r2SCANh gives Zn16TiGe8Si7N32 (P1) a calculated Eg^SOC of 4.04 eV, a density of 5.55 g cm⁻³ and a decomposition energy ΔEd (compound minus competing phases) of 9 meV per atom.
r2SCAN+rVV10 predicts that LaYbSe3 (Cmcm) has a volume of 26.8 Å3/atom. In the lab, it shows a volume of 26.41 Å³/atom (diffraction).
HSE06, of the electrons alone, at long wavelengths gives Ag2Te4O11 (P-1) a birefringence Δn of 0.155 and a refr. index of 2.160.
r²SCAN gives the Zr2ZnGa3(1 1 1) surface (Cm) a γ_surf of 1.59 J m-2.